Computed values

formula  space group  lab value  functional  result
Na2SrGeS4  R3c  a = 23.543, c = 6.946 Å (296 K, diffraction)  revPBE  lattice constant a 24.293 angstrom; unit-cell edge length c 7.103 angstrom
Na2Ti3O7 (sodium titanium oxide)  No. 11  -  HSE06  lattice constant a 8.576 angstrom; unit-cell parameter b 3.775 angstrom; unit-cell edge length c 9.126 angstrom; interaxial angle β 101.64 degrees